| Compound | Symmetry | Case | Method | Remark | Cell volume per atom [A^3/atom] | observed |
|---|---|---|---|---|---|---|
| MgMnC2O6 | R-3 | -1.5% biaxial strain in the (10-10) plane | r²SCAN | - | 9.6 | - |
| Al3 In1 Se4 | No. 221 | -0.8% uniaxial strain parallel to [110] | TM | - | 20.9 | - |
| Al4 Ta1 Ti3 | No. 12 | - | r²SCAN+SOC | - | 16.1 | - |
| C1 Ru1 Ti1 | No. 31 | - | LDA | - | 11.4 | - |
| Ti6Nb2CN | Fm-3m | - | HSE06 | - | 14.6 | - |
| Ca2 Ga1 In3 Te8 | No. 6 | biaxial ε$_∥$ = +2.4%, (010) plane | HSE06 | - | 35.1 | - |
| Ag2 O5 Se2 Sr3 Y2 | No. 139 | - | r²SCAN | - | 18.9 | - |
| Cd1 Pb4 Te5 | No. 139 | - | PBEsol | - | 32.2 | - |
| B3Sb2P | Cmc21 | - | PET-OMat-S+D3(BJ) (machine-learned potential) | - | 15.4 | - |
| Br6 Ge1 Rb1 Sb1 | No. 149 | +2% uniaxial strain parallel to [0001] | r²SCAN | - | 38.9 | - |
| F6 Ni1 Pt1 | No. 148 | biaxial ε$_∥$ = +0.75%, (10$\bar{1}$0) plane | HSE06 | - | 12.7 | unstrained F6 Ni1 Pt1 (R-3): volume = 12.00 Å³/atom (diffraction) |
| V2AuC | R3m | - | LDA | - | 11.9 | - |
| 3R-Lu$_2$CCl$_2$ | - | external pressure of 1.5 GPa | optB88-vdW | doubtful: the cell isn't fully relaxed | 19.4 | - |
| Ga3 Ru1 | No. 136 | - | PET-OMat-S+D3(BJ) (machine-learned potential) | - | 17.6 | volume = 17.56 Å³/atom (diffraction) |
| Br2 Cl4 In1 Li1 Na2 | No. 1 | - | PET-OMat-S (machine-learned potential) | - | 27.8 | - |
| Cd2 Cu2 Hg1 S5 | No. 160 | - | r²SCAN | - | 21.9 | - |
| Cd1 Pb5 S5 Se1 | No. 156 | +1% uniaxial strain parallel to [0001] | r²SCAN | - | 26.1 | - |
| Ag8 Cu1 Ni1 | No. 65 | biaxial ε$_∥$ = -3%, (001) plane | HSE06 | - | 16.0 | - |
| Ni3Sb | Pm-3m | - | HSE06 | - | 12.5 | Ni3Sb (Pmmn): volume = 13.02 Å³/atom (diffraction) |
| B2 Ga1 In1 N4 | No. 38 | - | r²SCAN | - | 9.3 | - |
| Al3 Hf2 Ir3 Mg3 Ti1 | No. 44 | biaxial ε$_∥$ = -0.75%, (001) plane | PBEsol | - | 15.6 | - |
| Ga3AlAs2Sb2 | R3m | -2% uniaxial strain along [1-100] | MACE-MPA-0 (machine-learned potential) | - | 26.5 | - |
| Bi4 Ga1 In3 | No. 121 | - | LDA | - | 34.8 | - |
| Co3Zn | P4/mmm | - | r²SCAN | - | 11.4 | - |